Simulation summary

Crystal  Symmetry  Case  measured  Functional  Remark  Result
Pd$_{2}$HfO$_{6}$  P$\bar{3}$1m  -  -  DFT (PBEsol)  -  formation energy -1.41 eV atom⁻¹
Al$_{2}$Co$_{3}$Mn  P4/mmm  -  -  revTPSS  -  density of states within about 0.4 eV of the Fermi energy 0.613 states/eV per atom; spin polarization near the Fermi level 49.37 %; max. atomic spin moment m$_{s}$ 2.860 μ_B
Mo$_{3}$ZrTi$_{4}$C$_{4}$  R3m  -  -  BEEF-vdW  -  density of states within about 0.4 eV of the Fermi energy 0.876 states/eV per atom
AgCu  P$\bar{6}$m2  -  -  vdW-DF3-opt1  -  formation energy 0.14 eV atom⁻¹
rutile TiO$_{2}$  P4$_{2}$/mnm  at 2.5 GPa  TiO2 (rutile, P42/mnm) at ambient pressure: highest zone-centre phonon 826 cm⁻¹ (B2g, highest Raman-active mode)  DFT (PBEsol)  without LO-TO splitting  highest phonon wavenumber at q = 0 (without LO–TO splitting) 808 cm⁻¹
Cd3HgSeTe3  R3m  -  -  r2SCAN meta-GGA  -  formation energy -0.50 eV atom⁻¹
AuV$_{2}$C  R$\bar{3}$m  -  -  r2SCAN meta-GGA  -  atomic volume 12.4 Å^3/atom
In$_{2}$ScN$_{3}$  P3m1  biaxially strained by +2% in the (0001) plane  -  DD-RSH-CAM  -  calculated lowest direct bandgap 1.454 eV
TaKAs$_{2}$  I$\bar{4}$2d  biaxially strained by +0.8% in the (001) plane  -  DFT (PBEsol)  -  calculated lowest direct bandgap 0.733 eV
Pb2CuAuO4  P4/mmm  -  -  DFT (PBEsol)  -  formation energy -0.65 eV atom⁻¹
SbSeI  P3m1  -  SbSeI (Pnma): volume 31.15 Å³/atom (diffraction)  rev-vdW-DF2  -  atomic volume 32.7 Å^3/atom
ilmenite-type MgSiO$_{3}$  -  sheared by +4.5% between the [11$\bar{2}$0] and [0001] axes  -  r2SCAN meta-GGA  -  total energy per atom referenced to zero strain 6.095 meV per atom; shearing stress 4.950 GPa